First-principles data

According to CHGNet 0.3.0 (machine-learned potential), CoNiSi4 (#166) ((0001) plane strained biaxially by +2%) has a volume of 13.2 Å³/atom. According to MACE-MPA-0 (machine-learned potential), Li2MnSiO4 (#42) ((100) plane strained biaxially by -0.5%) has a volume of 10.8 Å³/atom. Experiment gives unstrained Li2MnSiO4 (Pmn21) a volume of 10.52 Å³/atom (295 K, diffraction). According to DFT (PBE), La2Cr2In (#55) has a volume of 25.2 Å³/atom. At the DFT (PBEsol) level, orthorhombic PdGe ((010) plane strained biaxially by +2%) shows a volume of 15.9 Å³/atom. In experiments on unstrained PdGe (Pnma), the volume is 15.75 Å³/atom (diffraction). At the DFT (PBEsol) level, HfMnSi2 (Pmn21) shows a volume of 14.1 Å³/atom. At the PET-OMat-S (machine-learned potential) level, Pb2ZrTiO6 (#38) (-2% strain applied along the [010] axis) shows a volume of 14.5 Å³/atom. At the PET-MAD-S 1.6 (machine-learned potential) level, Hf3NbC4 (#221) (external pressure of 4 GPa) shows a volume of 11.9 Å³/atom. At the EAM (force field) level, PdAg3 (#139) (+3% strain applied along the [001] axis) shows a volume of 16.5 Å³/atom.